DFT results

With PBEsol, we obtain for K4CdZnSn2 (Cm, monoclinic) (remark: doubtful: the gap is so narrow that the bands may be crossed or inverted) a calculated energy gap of 0.11 eV.
Calculations on Au2AgSn (R3m, rhombohedral) with HSE06 yield a ΔHf of 0.02 eV/atom.
Calculations on tetragonal zircon BiVO4 (+1.2% isotropic strain within the (001) plane) with PBE0 yield a calculated min. direct gap of 4.589 eV.
Calculations on Ag2Li2TiS4 (I-42m, tetragonal) (uniaxial [001] strain of -1%) with HSE06 yield a calculated min. direct gap of 3.233 eV and a median ħω of optical transitions of 5.909 eV.
Calculations on AuAg4 (Immm, orthorhombic) with SevenNet-l3i5 (machine-learned potential) yield a lowest q = 0 optical phonon frequency ν_opt (minus sign if imaginary) of 46.88 cm⁻¹.
With TM, we obtain for AgZnBi (C2/m, monoclinic) (+2.4% isotropic strain within the (010) plane) an average DOS within approximately ±0.2 eV of the Fermi level of 0.271 states/eV per atom.
With PBEsol, we obtain for LuSF (R-3m) an electron band mass of 0.52 mₑ.
Calculations on zinc-blende InN with r2SCAN yield a cell volume per atom of 15.7 Å³/atom. When InN (P63mc) is measured, the volume is 15.39 Å³/atom (diffraction).
Calculations on TiW4Si3C8 (P3m1, trigonal) with r2SCAN yield a cell volume per atom of 12.0 Å³/atom.
With TM, we obtain for Au3Ag4 (Immm, orthorhombic) (uniaxial [100] strain of +2.25%) an average DOS within approximately ±0.2 eV of the Fermi level of 0.258 states/eV per atom.
Calculations on C16H22Br6F2Sb2Sn (P-1, triclinic) with SevenNet-l3i5+D3(BJ) (machine-learned potential) yield a K0 of 11 GPa.
With HSE06, we obtain for Sr2LaTaO6 (C2/m, monoclinic) (-1% isotropic strain within the (001) plane) a calculated min. direct gap of 5.426 eV, a strain energy of 1.880 meV atom⁻¹ and an avg. in-plane stress (+ = tension) of -1.825 GPa.